Simulation summary

When Sb4O5Br2 (P21/c) is measured, the volume is 20.61 Å³/atom (293 K, diffraction). Calculations on Sb4O5Br2 [P21/c] with r2SCAN+rVV10 yield a volume of 20.5 Å³/atom.
With r2SCAN+D4, we obtain for AsSe2 [C2/m] a shear modulus of 12 GPa and a Young's modulus of 30 GPa.
Calculations on Mg2Zn3SeS4 [Cm] with r2SCAN yield a volume of 21.4 Å³/atom.
With r2SCAN+U, we obtain for Bi2CuFeO6 [P21/c] a largest atomic moment of 3.82 μB, a magnetisation of 0.30 T and a lead of parallel spins over the best other order of 96 meV per magnetic atom.
Calculations on Ti3Co5 [Cmmm] with r2SCAN yield an elongation of the equilibrium shape of 1, a flatness of the equilibrium shape of 1.013, a mean surface energy of the equilibrium shape of 2.43 J/m², a formation energy of a 5 nm particle of -0.038 eV per atom and a sphericity of the equilibrium shape of 0.95.
With an optimally tuned hybrid (PBE-based), we obtain for AgCd2InS4 [Pmn21] a tuned share of exact exchange at short range of 27.6 % and a spread of the Wannier function that it's tuned on of 2.71 Å².
With r2SCAN, we obtain for a (0 1 0) slab of Sc2Mn3Ir [C2/m] a surface energy of 1.80 J/m2.
With r2SCAN, we obtain for CuMo17N36 [R3m] (remark: the magnetic order is undecided) a largest atomic moment of 0.29 μB, a magnetisation of 0.02 T and a size of the spin polarisation at Fermi level of 91 %.